First-principles data

| Compound | Space group | System | experiment | Theory | Remark | Result |
|---|---|---|---|---|---|---|
| SnAu<sub>4</sub>Ca | F-43m, cubic | - | - | revTPSS | - | density of states N(E) averaged over approximately E<sub>F</sub> ± 0.2 eV 0.232 states/eV per atom |
| Ga<sub>2</sub>B<sub>2</sub>N<sub>3</sub>P | R3m, rhombohedral | - | - | rev-vdW-DF2 | - | density of states N(E) averaged over approximately E<sub>F</sub> ± 0.2 eV 0.167 states/eV per atom |
| TlH3Cu2S2O10 | C2/m | - | - | SevenNet-0 (machine-learned potential) | - | Voigt–Reuss–Hill shear modulus 16.50 GPa; Young's modulus E in the Hill approximation 40.72 GPa; isotropic Poisson ratio (VRH) 0.234; polycrystalline longitudinal sound velocity 3.289 km s⁻¹; speed of sound (shear waves, polycrystal) 1.939 km s⁻¹; elastic Debye temperature θ<sub>D</sub> 281.5 K |
| SiH<sub>3</sub>Br | Cmc2<sub>1</sub>, orthorhombic | - | - | PBEsol+D3(BJ) | - | harmonic mean of the directional hole effective masses 0.934 m_e |
| Ga4BP5 | R3m | - | - | r2SCAN+D3(BJ) | - | theoretical band gap 1.0 eV |
| AlCd<sub>4</sub>Ca<sub>5</sub> | P4/mmm, tetragonal | - | - | M06-SX | doubtful | density of states N(E) averaged over approximately E<sub>F</sub> ± 0.2 eV 0.378 states/eV per atom |
| Ti6NO | R-3 | - | - | r2SCAN+rVV10 | - | density of states N(E) averaged over approximately E<sub>F</sub> ± 0.2 eV 0.527 states/eV per atom |
| In<sub>8</sub>CoLa<sub>2</sub> | P4/mmm, tetragonal | - | - | PET-OMat-S (machine-learned potential) | - | atomic volume 25 Å3/atom |
| Au<sub>6</sub>MnTi | C2/m, monoclinic | - | - | r2SCAN+rVV10 | - | net magnetization 0.6 μB/atom |
| Cr<sub>5</sub>Ta | Cmmm, orthorhombic | - | - | PET-OMat-S (machine-learned potential) | without LO-TO splitting | maximum zone-center phonon frequency (no LO-TO splitting) 321 cm-1 |
| YSc<sub>3</sub>N<sub>2</sub> | P6<sub>3</sub>/mmc, hexagonal | +2.4% biaxial strain parallel to (0001) | - | DFT-r2SCAN | - | a-axis lattice constant 3.323 Å; c lattice constant 22.03 Å; density ρ 3.969 g cm⁻³; average nearest-neighbor distance ⟨d<sub>NN</sub>⟩ 2.429 Å; shortest N–neighbor distance in the first coordination shell 2.230 Å; distance from N to its farthest first-shell neighbor 2.331 Å |
| C<sub>5</sub>H<sub>5</sub>Cl<sub>3</sub>Ti | P2<sub>1</sub>/m, monoclinic | at 1.5 GPa | C5H5Cl3Ti (P21/m): a = 6.589, b = 10.395, c = 6.69 Å (296 K, X-ray diffraction, on the paper's own axes) | HSE06+D3 | - | a-axis lattice constant 6.316 Å; length of lattice vector b 10.14 Å; c lattice constant 6.395 Å; density ρ 1.992 g cm⁻³; average nearest-neighbor distance ⟨d<sub>NN</sub>⟩ 1.403 Å |
| beta-PbCsBr<sub>3</sub> | - | uniaxial strain ε = -1% along [001] | - | DFT-HSE06 | - | average transverse strain 0.309 % |
| Pd5S5O3 | Cm | on the lattice of Ni5S5O3 | - | HSEsol | - | theoretical band gap 0.0 eV |
| gamma-TeO<sub>2</sub> | P2<sub>1</sub>2<sub>1</sub>2<sub>1</sub>, orthorhombic | - | TeO2 (alpha-TeO2 (paratellurite), P41212): smallest direct gap = 3.79 eV (powder, diffuse reflectance spectroscopy) | DFT-HSE06 | - | theoretical minimum direct energy gap 4.583 eV; harmonic mean of the directional hole effective masses 3.126 m_e |
| PbK<sub>2</sub>Cl<sub>4</sub> | C2/m, monoclinic | - | - | DFT-r2SCAN | - | atomic volume 31 Å3/atom |
| NaAgMnTe2 | Cm | at 1.5 GPa | - | DFT-r2SCAN | - | a-axis lattice constant 7.778 Å; length of lattice vector b 4.498 Å; c lattice constant 7.525 Å; density ρ 5.564 g cm⁻³; average nearest-neighbor distance ⟨d<sub>NN</sub>⟩ 2.828 Å; shortest Mn–neighbor distance in the first coordination shell 2.725 Å |
| MoHf<sub>3</sub>C<sub>2</sub>N<sub>2</sub> | R-3m, rhombohedral | - | - | DFT-r2SCAN | - | enthalpy of formation -1.3 eV/atom |
| Cd<sub>2</sub>BaP<sub>2</sub> | P-3m1, trigonal | +3% biaxial strain in (11-20), no Poisson relaxation | - | PET-OMAD-S (machine-learned potential) | - | elastic strain energy 16.76 meV/atom; average in-plane stress (tensile positive) 3.377 GPa |
| CuNCO | Cmcm, orthorhombic | at 8 GPa | - | DFT (LDA) | - | theoretical minimum direct energy gap 1.740 eV |
| WMo2S2Se2Te2 | P3m1 | -1% biaxial strain in the (0001) plane | - | rVV10 | - | elastic strain energy 2.947 meV/atom; average in-plane stress (tensile positive) -1.996 GPa |
| ZnGa2SeTe3 | P1 | P1 order with 50% unlike pairs | - | PET-OMAD-S (machine-learned potential) | - | atomic volume 28 Å3/atom |
| Ta7Ir | Im-3m | - | - | DFT-PBEsol | - | softest optical mode frequency at q = 0 (negative if unstable) 83.27 cm-1 |
| Ga2SeTe2 | Imm2 | - | - | DFT-r2SCAN | - | enthalpy of formation -0.5 eV/atom |